Simulation summary

| compound | space group | system | expt. | method | remark | result |
|---|---|---|---|---|---|---|
| GeSc2Se2Te2 | Imm2, #44 | - | - | DFT (r2SCAN) | - | electron band mass 0.48 m_e |
| Co3PtGeSi3 | R3, #146 | biaxially strained by +1.5% in the (11-20) plane, cell otherwise fixed | - | DFT-PBE | - | mean distance to the closest neighbouring atom 2.383 Å; minimum distance from Si to its nearest neighbors 2.361 Å; maximum first-shell bond length around silicon 3.065 Å |
| TaSbSe5 | I4mm, #107 | - | - | DFT-PBE | - | N(E) within ~0.2 eV of E_F 0.454 states/eV per atom |
| TiCo | P4/mmm, #123 | under 9 GPa | - | DFT-PBE | - | N(E) within ~0.4 eV of E_F 1.010 states/eV per atom; DOS spin polarization near E_F 18.01 %; maximum local spin moment 0.715 μ_B |
| AgFeF4 | Cmmm, #65 | - | - | DFT-PBEsol | doubtful | harmonic mean of the directional hole effective masses 1.286 m_e |
| GaAlSb2 | C2/m | -1% biaxial strain in the (001) plane | - | DFT (r2SCAN) | - | maximum first-shell bond length around antimony 3.341 Å; out-of-plane strain ε_⊥ for the (001) orientation 0.996 % |
| CsRbTeI6 | F-43m | +3% uniaxial strain along [001] | - | SCAN | doubtful | harmonic mean of the directional hole effective masses 0.750 m_e |
| ScTaO4 (scandium tantalate) | P-4m2, #115 | - | - | DFT (r2SCAN) | doubtful | electron band mass 0.72 m_e |
| WO3 | P4/nmm | - | volume 13.83 Å³/atom (diffraction) | PET-MAD-S 1.6 (machine-learned potential) | - | atomic volume 13.9 Å³ per atom |
| ZrCrN2 | P-3m1 | - | - | MACE-MPA-0 (machine-learned potential) | not the ground state | atomic volume 10.8 Å³ per atom |
| Ge2SiC | P3m1, #156 | under 0.5 GPa | - | revPBE | - | N(E) within ~0.2 eV of E_F 0.417 states/eV per atom; Fermi velocity averaged over the Fermi surface 6.314 10⁵ m/s |
| Pb3Zr2S7 | I4/mmm | - | - | DFT (r2SCAN) | doubtful: it includes the strain energy of another functional's geometry | E_form -1.05 eV atom⁻¹ |